Within PBEsol, SrZnIn [C2/m] is found to have a volume of 25.6 Å³ per atom.
Within r2SCAN+D3(BJ), rhombohedral Sb₂Se₂Te [#166] (-2% uniaxial strain along [11-20]) is found to have a volume of 28.6 Å³ per atom. In experiments on unstrained Sb2Se2Te (R3m), the volume is 28.79 Å³/atom (diffraction).
Within CAM-B3LYP, AlBAs2 [R3m] (-1% uniaxial strain along [1-100]) is found to have a volume of 18.0 Å³ per atom.
Within PET-OMAD-S (machine-learned potential), hexagonal Zr₂S [#194] (-1.5% uniaxial strain along [0001]) is found to have a volume of 19.6 Å³ per atom.
Within WC, chalcopyrite copper aluminum sulfide is found to have a volume of 18.2 Å³ per atom. Measurements on it find a volume of 18.38 Å³/atom (diffraction).
Within r2SCAN, CsNO2 [Imm2] is found to have a volume of 25.4 Å³ per atom.
NaLiCdSnS3Se [P1] was studied in PBEsol, where its volume equals 25.1 Å³ per atom.
Within HSE06, cubic NaTl₂AlF₆ [#225] is found to have a volume of 14.9 Å³ per atom.